| compound | space group | system | method | remark | calculated Eg [eV] | experiment |
|---|---|---|---|---|---|---|
| Ti2SrBaO6 | Fm-3m | - | HSEsol | - | 3.3 | Ba0.5Sr0.5TiO3 (alloy, Pm-3m): optical gap 3.96 eV (film) |
| Cu2ZnSnSe4 | I-42m | +3% biaxial strain in the (001) plane | PBE | - | 0.0 | unstrained Cu2ZnSnSe4 (tetragonal (kesterite or stannite), I-4): band gap 0.93 eV (300 K, spectroscopic ellipsometry) |
| CdCl2-type NiCl2 | R-3m | - | PBE | - | 1.0 | band gap 4.7 eV |
| Ag2I3 | R-3c | - | LDA | doubtful: it relaxed to a cell whose proportions differ from the given one's by over 8% | 0.0 | - |